{"compound": "Cd2Zn2SSe3", "space_group": "P3m1", "method": "r²SCAN", "mean atomic volume [Å³/atom]": 25}
{"compound": "BiSF", "space_group": "Pnma", "method": "r2SCAN+D3(BJ)-ATM+SOC", "mean atomic volume [Å³/atom]": 19}
{"compound": "Ag4Sn", "space_group": "I4/m", "method": "r²SCAN", "mean atomic volume [Å³/atom]": 18}
{"compound": "Re3Si4", "space_group": "I4/mmm", "system": "at 8 GPa", "method": "r²SCAN", "mean atomic volume [Å³/atom]": 13}
{"compound": "PdNiSn", "space_group": "P4/nmm", "method": "r2SCAN-L", "mean atomic volume [Å³/atom]": 16}
{"compound": "CdTi2C", "space_group": "R3m", "method": "r²SCAN", "mean atomic volume [Å³/atom]": 15}
{"compound": "Ca5TeSe4", "space_group": "Immm", "system": "at 1 GPa", "method": "PET-MAD-S 1.6 (machine-learned potential)", "mean atomic volume [Å³/atom]": 27}
{"compound": "PbSn5S6", "space_group": "C2/m", "method": "SG4", "mean atomic volume [Å³/atom]": 24}
{"compound": "Ti3MoWAl", "space_group": "I4/mmm", "method": "EAM (force field)", "remark": "doubtful: it relaxed to a cell whose proportions differ from the given one's by over 8%", "mean atomic volume [Å³/atom]": 17}
{"compound": "ZnIn2SnO6", "space_group": "R3", "system": "+1.2% uniaxial strain along [0001]", "method": "GGA-PBEsol", "mean atomic volume [Å³/atom]": 12}
{"compound": "Be3CdS3Se", "space_group": "R3m", "method": "PET-MAD-S 1.6+D3(BJ) (machine-learned potential)", "mean atomic volume [Å³/atom]": 17}
{"compound": "ZrNbW2N4", "space_group": "Pmm2", "method": "GGA-PBEsol", "mean atomic volume [Å³/atom]": 10}
{"compound": "AlSiO3", "space_group": "P-31m", "method": "GGA-PBEsol", "mean atomic volume [Å³/atom]": 11}
{"compound": "Li3ClBr2", "space_group": "Imm2", "method": "PET-OMAD-S (machine-learned potential)", "mean atomic volume [Å³/atom]": 23}
{"compound": "LaCr2Ge2C", "space_group": "P4/mmm", "method": "r²SCAN", "mean atomic volume [Å³/atom]": 16}
{"compound": "MgAgSe2O6", "space_group": "C2/m", "method": "r2SCAN+D3(BJ)", "mean atomic volume [Å³/atom]": 14}
{"compound": "Nb3Ru4Cu", "space_group": "I4/mmm", "system": "-2.4% biaxial strain in the (001) plane", "method": "SevenNet-l3i5 (machine-learned potential)", "mean atomic volume [Å³/atom]": 15}
{"compound": "Zr2Sn3S4Se6", "space_group": "P3m1", "method": "rev-vdW-DF2", "mean atomic volume [Å³/atom]": 25}
{"compound": "ZrSi4C5", "space_group": "I-4", "method": "WC", "mean atomic volume [Å³/atom]": 11}
{"compound": "Ga3BNAs3", "space_group": "Amm2", "method": "GGA-PBEsol", "mean atomic volume [Å³/atom]": 17}
{"compound": "TiRuGe", "space_group": "P-6m2", "method": "TPSS", "mean atomic volume [Å³/atom]": 15}
{"compound": "disilicon dinitride oxide", "space_group": "Cmc2_1", "system": "+0.8% biaxial strain in the (100) plane", "method": "GGA-PBEsol", "mean atomic volume [Å³/atom]": 12, "experimental value": "unstrained Si2N2O (Cmc21): volume = 11.76 Å³/atom (diffraction)"}
{"compound": "LiLa2C3O9F", "space_group": "P-6m2", "method": "r²SCAN", "mean atomic volume [Å³/atom]": 12}
{"compound": "HfAu2Ga", "space_group": "P4/mmm", "method": "HSE", "mean atomic volume [Å³/atom]": 18}
{"compound": "VWN2", "space_group": "P-62m", "method": "PET-OMAD-S (machine-learned potential)", "mean atomic volume [Å³/atom]": 9}
{"compound": "Ca2MgNSb", "space_group": "P4/mmm", "method": "revPBE0", "mean atomic volume [Å³/atom]": 21}
{"compound": "Na2TaBiO6", "space_group": "R3", "system": "-0.8% biaxial strain in the (0001) plane", "method": "r²SCAN", "mean atomic volume [Å³/atom]": 12}
{"compound": "Mg2Sc2Cd3Zn", "space_group": "P-4m2", "method": "LDA", "mean atomic volume [Å³/atom]": 18}
{"compound": "TaTiN2", "space_group": "P-62m", "method": "GGA-PBEsol", "mean atomic volume [Å³/atom]": 10}
{"compound": "HfAlC2", "space_group": "P4/mmm", "method": "LDA", "mean atomic volume [Å³/atom]": 11}
{"compound": "Ti2PdB2", "space_group": "Cmmm", "method": "r²SCAN", "mean atomic volume [Å³/atom]": 11}
{"compound": "Mg4Co3PtSb4", "space_group": "P-43m", "method": "r²SCAN", "mean atomic volume [Å³/atom]": 19}